Formula; Space group; System; measured; Method; Remark; Result
CaYAlO4; Aem2; -; -; r²SCAN; -; average volume per atom 11.2 Å^3/atom
ZrTi2O; Cmmm, orthorhombic; -; -; the RPA on the bulk modulus (on r²SCAN's orbitals); -; random phase approximation (RPA) bulk modulus B 150 GPa
HfMnSb2; P-3m1, trigonal; -; -; GGA-PBEsol; -; "shear modulus 47 GPa; elastic modulus (E) 116 GPa"
cotunnite-type strontium hydride; Pnma, orthorhombic; (011)-oriented surface; -; r²SCAN; -; surface formation energy 0.58 J m-2
TbRh2Ge2; I4/mmm, tetragonal; -; -; r²SCAN; 4f levels left out; calculated energy gap 0.00 eV
ScIr2Sn2; Pmmn; -; -; ab initio molecular dynamics (r²SCAN, at a learned potential's melting point); -; volume of the solid at the calculated melting point from ab initio molecular dynamics 20.14 Å^3/atom
Li8Fe4O11; P1, triclinic; -; -; r²SCAN; -; net magnetic moment μ 0.00 μB/atom
MgBeS2; I-42d, tetragonal; -; -; r²SCAN; -; average volume per atom 18.1 Å^3/atom
Fe13Rh3; P4/mmm; -; -; r²SCAN; -; "maximum local magnetic moment 3.04 μ_B; Js 2.30 T; abs(P(EF)) 49 %; energy gain of the FM state over the most stable alternative spin configuration 142 meV per magnetic atom"
Fe2NiSi; F-43m, cubic; -; -; r²SCAN; -; average volume per atom 11.1 Å^3/atom
Cu2HgSnTe3Se; Cm, monoclinic; (010)-oriented surface; -; r²SCAN; -; surface formation energy 0.34 J m-2
ZrCuGa; P63/mmc, hexagonal; (11-24)-oriented surface; -; r²SCAN; -; surface formation energy 1.72 J m-2
NaV2O4; C2/c; -; -; derived from the RPA on the spins' coupling (on r²SCAN+U's orbitals); too small to rank the orders; RPA energy of the ferromagnetic state relative to the most stable antiparallel order 0.2 meV per magnetic atom
Sc2WC2; C2/c, monoclinic; -; -; r²SCAN; -; average volume per atom 14.0 Å^3/atom
EuGe2-type calcium disilicide; -; -; volume 22.25 Å³/atom (diffraction); r²SCAN; -; average volume per atom 21.4 Å^3/atom
Ag2MgGeS4; Pmn21; -; -; r²SCAN+rVV10; -; bulk modulus B 60 GPa
Zn4MnTe4Se; I-4, tetragonal; -; -; r²SCAN+rVV10; -; formation energy -0.57 eV/atom
Ba2OI2; Ibam, orthorhombic; -; -; r²SCAN; -; "shear modulus 10 GPa; elastic modulus (E) 26 GPa"
Hf2Fe3Si; P63/mmc; (20-23) surface; -; r²SCAN+rVV10; -; surface formation energy 2.96 J m-2
sulvanite-type Cu3NbTe4; -; -; -; r²SCAN+rVV10; -; average volume per atom 25.8 Å^3/atom
Nb5Cu4Si4; I4/m, tetragonal; (231)-oriented surface; -; r²SCAN; -; electron work function 4.53 eV
L12 Fe3Ni; Pm-3m; -; -; r²SCAN; -; "density 8.06 g cm⁻³; formation energy with respect to competing phases 85 meV per atom; cohesive energy per atom 4.64 eV/atom; electronic density of states at the Fermi level N(EF) 0.97 per eV per atom"
Mn3Se2S4; Pbca, orthorhombic; -; -; HSE; -; net magnetic moment μ 0.00 μB/atom
Rb6MgBr8; Fm-3m, cubic; -; -; HSE; -; calculated energy gap 5.10 eV